With r²SCAN, we obtain for Sb [Cmmm] an average volume per atom of 29.4 Å3/atom. In experiments on Sb (R-3m), the volume is 30.21 Å³/atom (299 K, diffraction). Calculations on C5Pb9Si2 [Pm] with GGA-PBEsol yield a density of 9.395 g/cc, a mean distance to the closest neighbouring atom of 2.225 Å, an a of 9.159 Å, a length of lattice vector b of 3.050 Å, a unit cell dimension c of 12.66 Å and a lattice angle β of the conventional cell of 98.23 °. Calculations on alpha-Zr [P63/mmc] with GGA-PBE yield a density of electronic states g(E) within roughly 0.2 eV on either side of the Fermi level of 1.018 states/eV per atom, a mean Fermi velocity ⟨vF⟩ of 3.306 10⁵ m/s, a Drude ħω_p (rms average over x, y and z) of 3.958 eV, a ħω_p,ab of 3.815 eV, a Drude plasma energy ħω_p along the c axis of 4.230 eV and a direction-averaged ρλ of 13.64 10⁻¹⁶ Ω m². With r²SCAN, we obtain for GeO4Sn [Pnc2] (+3% (001) biaxial strain) a maximum distance from O to its first-shell neighbors of 2.120 Å and an out-of-plane strain ε⊥ for the (001) orientation of -2.478 %. Calculations on a nanosheet of CdO4Pb3 with HSE06@PBE yield a calculated band gap Eg of 2.70 eV. With r2SCAN+rVV10, we obtain for wurtzite aluminum arsenide an average volume per atom of 22.7 Å3/atom. When AlAs (F-43m) is measured, the volume is 22.67 Å³/atom (diffraction). With GGA-PBEsol, we obtain for BBe2F2O3Rb [R32] (-1% uniaxial strain parallel to [0001]) a mean ε_trans of 0.076 %. With GGA-PBEsol, we obtain for zircon-type scandium phosphate [I41/amd] (-0.75% uniaxial strain parallel to [110]) (remark: doubtful) an average electron effective mass of 2.28 m₀.